Simulation summary

[r²SCAN+rVV10] hexagonal Ba4Ge3S9Cl2 (space group P63, No. 173): cell volume per atom = 27.8 Å³ per atom [measured: volume = 27.96 Å³/atom (293 K, diffraction)]
[MS2] CsNbB2O6 (space group Pmn21): cell volume per atom = 14.8 Å³ per atom [measured: volume = 14.58 Å³/atom (diffraction)]
[PET-MAD (a learned potential that was trained on r²SCAN), at its own relaxed structure and not DFT's] Au2HfAl (space group Fm-3m): cell volume per atom = 17.9 Å³ per atom
[r²SCAN+rVV10] γ′-Fe4N (space group Pm-3m, No. 221): cell volume per atom = 10.8 Å³ per atom [measured: Fe4N (P-43m): volume = 10.89 Å³/atom (diffraction)]
[DFT-HSE06] orthorhombic EuF3 (space group Pnma, No. 62): cell volume per atom = 12.8 Å³ per atom [measured: volume = 12.74 Å³/atom (diffraction)]
[LAK] D023 HfAl3: cell volume per atom = 17.1 Å³ per atom
[DFT-HSE06] rhombohedral KAl3(SO4)2(OH)6 (space group R-3m, No. 166): cell volume per atom = 9.6 Å³ per atom [measured: volume = 9.32 Å³/atom (diffraction)]
[optB86b-vdW] hexagonal PrNi5 (space group P6/mmm, No. 191): cell volume per atom = 13.9 Å³ per atom [measured: volume = 14.12 Å³/atom (diffraction)]
[revTPSS] ErAG (Er3Al5O12): cell volume per atom = 10.7 Å³ per atom [measured: volume = 10.72 Å³/atom (102 K, diffraction)]
[DFT-HSE06] monoclinic CrF2 (space group P21/c, No. 14): cell volume per atom = 13.4 Å³ per atom [measured: volume = 12.96 Å³/atom (diffraction)]
[r²SCAN+D3] wolframite-type MnMoO4 (remark: D3 may have made this false): cell volume per atom = 11.1 Å³ per atom [measured: MnMoO4 (C2/m): volume = 14.23 Å³/atom (diffraction)]
[r²SCANh] Bi3O4Cl (space group C2/c): cell volume per atom = 19.0 Å³ per atom [measured: volume = 18.66 Å³/atom (293 K, diffraction)]
[DFT-r2SCAN] LaFeO3 perovskite (space group Pnma, No. 62): cell volume per atom = 12.2 Å³ per atom [measured: volume = 12.10 Å³/atom (50 K, diffraction)]
[RPBE] orthorhombic CuFe2S3: cell volume per atom = 19.0 Å³ per atom [measured: volume = 18.58 Å³/atom (diffraction)]
[BEEF-vdW] tetragonal ordered In0.5Al0.5P (space group I-42d, No. 122): cell volume per atom = 23.5 Å³ per atom
[PBE0] Ni2NbAl (space group Fm-3m): cell volume per atom = 13.1 Å³ per atom
[r²SCAN0] TmPO4 (space group I41/amd): cell volume per atom = 11.3 Å³ per atom [measured: volume = 11.62 Å³/atom (diffraction)]
[rVV10] orthorhombic CsGdCdSe3 (space group Cmcm, No. 63): cell volume per atom = 32.3 Å³ per atom [measured: volume = 31.48 Å³/atom (153 K, diffraction)]
[DFT-PBE] hercynite (FeAl2O4): cell volume per atom = 9.9 Å³ per atom [measured: volume = 9.69 Å³/atom (diffraction)]
[HSEsol] cubic LiCu3TiS4 (space group P-43m, No. 215): cell volume per atom = 18.0 Å³ per atom
[PET-OMATPES (a learned potential that was trained on r²SCAN), at its own relaxed structure and not DFT's] NiAs-type AuSn: cell volume per atom = 23.0 Å³ per atom [measured: volume = 22.35 Å³/atom (diffraction)]
[vdW-DF3-opt2] Hg3AsS4Br (space group P63mc): cell volume per atom = 25.1 Å³ per atom
[revPBE+D3] Fe2CoGa (space group F-43m): cell volume per atom = 11.3 Å³ per atom [measured: Fe2CoGa (Fm-3m): volume = 11.99 Å³/atom (diffraction)]
[vdW-DF3-opt2] rock-salt TiC (space group Fm-3m): cell volume per atom = 10.0 Å³ per atom [measured: volume = 10.13 Å³/atom (diffraction)]
[revPBE] wulfenite (PbMoO4) (space group I41/a, No. 88): cell volume per atom = 16.2 Å³ per atom [measured: volume = 14.88 Å³/atom (diffraction)]
[revPBE] FeB-type YPt (space group Pnma): cell volume per atom = 22.8 Å³ per atom
[BEEF-vdW] KIn(TeO3)2 (space group Pnma): cell volume per atom = 17.6 Å³ per atom [measured: volume = 16.01 Å³/atom (298 K, diffraction)]
[DFT (LDA)] BaSm2ZnO5 (space group Pnma): cell volume per atom = 13.9 Å³ per atom [measured: volume = 14.59 Å³/atom (diffraction)]
[optB88-vdW] monoclinic SrCrO4 (space group P21/c, No. 14): cell volume per atom = 14.4 Å³ per atom [measured: volume = 14.26 Å³/atom (diffraction)]
[r²SCAN+D3] alpha-TiAu: cell volume per atom = 16.5 Å³ per atom [measured: TiAu (Pm-3m): volume = 17.23 Å³/atom (diffraction)]
[r²SCAN+D4] chalcopyrite-type ZnSnSb2: cell volume per atom = 31.2 Å³ per atom
[PET-MAD (a learned potential that was trained on r²SCAN), at its own relaxed structure and not DFT's] ICl (space group P21/c): cell volume per atom = 36.7 Å³ per atom [measured: volume = 35.72 Å³/atom (diffraction)]